HSE06 gives TlGaSn2Se6 (P1) a theoretical minimum vertical gap between the valence and conduction bands of 2.53 eV. As measured, TlGaSn2Se6 (trigonal, R3) has a band gap of 1.86 eV. r2SCAN predicts that 2H-LiNbSe2 (P63/mmc) has a theoretical minimum vertical gap between the valence and conduction bands of 1.43 eV. HSE06 gives AgAsS$_2$ (#15) a theoretical minimum vertical gap between the valence and conduction bands of 1.31 eV. Experimentally, AgAsS2 (phase not stated) has a smallest direct gap of 2.14 eV (293 K, photoconductivity spectral maximum). HSE06 predicts that HgIn$_2$Se$_4$ (#7) has a theoretical minimum vertical gap between the valence and conduction bands of 1.48 eV. Experiment gives HgIn2Se4 (I-4) a band gap of 1.58 eV (experimental column of Table 2). HSE06 predicts that CaCdS$_2$ (#123) has a theoretical minimum vertical gap between the valence and conduction bands of 1.77 eV and a calculated density of 4.14 g/cc. r²SCAN+U gives Tl$_3$CoF$_6$ (#166) a theoretical minimum vertical gap between the valence and conduction bands of 1.82 eV. HSE06 predicts that Ti3Se2S4 (C2/m) has a theoretical minimum vertical gap between the valence and conduction bands of 0.94 eV. HSE06 gives SnI2Cl4 (Pca21) a theoretical minimum vertical gap between the valence and conduction bands of 2.14 eV. r2SCAN gives WO$_2$Br (#44) a theoretical minimum vertical gap between the valence and conduction bands of 1.51 eV. HSE06+D3 gives Na$_2$CaO$_2$ (#164) a theoretical minimum vertical gap between the valence and conduction bands of 4.70 eV, a calculated density of 3.04 g/cc and an energy above the convex hull of competing phases of 60 meV/atom. HSE06 predicts that AuCl3K (C2/m) has a theoretical minimum vertical gap between the valence and conduction bands of 1.41 eV. HSE06 predicts that Na$_2$CuGaP$_2$ (#59) has a theoretical minimum vertical gap between the valence and conduction bands of 0.87 eV. HSE06 predicts that K3SbS4 (I-43m) has a theoretical minimum vertical gap between the valence and conduction bands of 3.50 eV. rev-vdW-DF2 gives ZnBe(CN$_2$)$_2$ (#21) a theoretical minimum vertical gap between the valence and conduction bands of 3.59 eV. HSE06 gives Cs$_3$CdH$_5$ (#140) a theoretical minimum vertical gap between the valence and conduction bands of 3.56 eV. HSE06 predicts that MgGa$_2$S$_4$ (#82) has a theoretical minimum vertical gap between the valence and conduction bands of 3.97 eV.